Calculated properties

Calculations on the strontium yttrium fluoride SrYF5 [C2/c] with PBEsol yield a cell volume per atom of 13.4 Å³ per atom.
Calculations on beta-TeO2 (P = 6 GPa) with r²SCAN+D3(BJ) yield a calculated energy band gap of 2.61 eV. Experimentally, TeO2 (Pbca) at ambient pressure has an optical gap of 3.7 eV (optical absorption).